## delafossite CuAlO2 (space group R-3m), Pd substituting for Cu, 1 in 16
MS1 results
net spin moment of the cell: 1 μB
largest spin moment on one atom: 0.382 μB

## CsPtF6, thin (11-20)-oriented layer, slab thickness of about 8 Å, indexed in the ordered cell, F atoms nearest the surface replaced with Br
HISS+SOC results
work function: 7.0 eV

## LaY2ScIn4 (space group R-3m, #166)
DFT (PBEsol) results
lowest optical phonon at the zone centre (negative if imaginary): 56.93 cm⁻¹

## Hf6CuGa2 (space group P-62m, #189), neutral Ga on the Hf site (Ga_Hf) (14-fold site), 27 atoms/cell
HSE06 hybrid DFT results
density of states within about 0.4 eV of the Fermi level: 0.569 states/eV per atom

## MnCuGa, (11-20) film, about 8 Å thick
DFT (PBEsol) results
net magnetic moment: 1.1 μB per atom

## Mg2TaPt3 (space group P4/mmm, #123)
MACE-MPA-0 (machine-learned potential) results
elastic constant C44: 92.11 GPa
Poisson's ratio (Hill average): 0.295
longitudinal speed of sound in a polycrystal: 4.181 km/s
transverse speed of sound in a polycrystal: 2.255 km/s
elastic Debye temperature: 297.1 K

## Sr2MgZn (space group P4/mmm), Li substituting for Zn, 25% Li
HSE06 hybrid DFT results
density of states within about 0.4 eV of the Fermi level: 0.740 states/eV per atom

## VSn2Se6 (space group P-31m, #162), 2D slab, 1-layer-thick film
MS0 results
remark: doubtful: it includes the strain energy of another functional's geometry
formation energy: -0.4 eV per atom

## ZrSe2 (zirconium diselenide) (space group Pca21, #29), (100) facet, 13.3 Å slab
rev-vdW-DF2 results
electron affinity: 3.5 eV
measured: ZrSe2 (P-3m1): electron affinity 5.02 eV ((001) face, photoemission threshold minus known band gap)

## Ta3Nb2TiC6 (space group P-1), neutral Ti-on-Ta antisite (site 2 of 2), 24-atom cell
r2SCAN meta-GGA results
mean outward shift of the defect site's first shell of neighbours: -0.010 Å
largest shift of a host atom: 0.021 Å

## RbScHgBr6 (space group P312, #149)
optPBE-vdW results
computed band gap: 2.0 eV

## Co8NiAg (space group P3m1), Pt substituting for Co (site 5 of 8), 4.17% Pt
r2SCAN+rVV10 results
density of states within about 0.4 eV of the Fermi level: 0.698 states/eV per atom
spin polarisation near the Fermi level: -62.66 %
net spin moment of the cell: 44.41 μB
largest spin moment on one atom: 1.987 μB

## Mg6CuZn (space group I4/mmm)
PET-MAD-S 1.6 (machine-learned potential) results
remark: without LO-TO splitting
highest zone-center phonon frequency: 259 cm⁻¹

## CuAg3Zn2Sn2S8 (space group P1, #1)
PET-OMat-S (machine-learned potential) results
formation energy: -0.4 eV per atom

## Hf4AuGeC2 (space group Amm2)
DFT-LDA results
density of states within about 0.4 eV of the Fermi level: 0.445 states/eV per atom

## Zn2AlInN2O2 (space group Pc, #7)
MACE-MPA-0 (machine-learned potential) results
transverse speed of sound in a polycrystal: 3.198 km/s
elastic Debye temperature: 455.7 K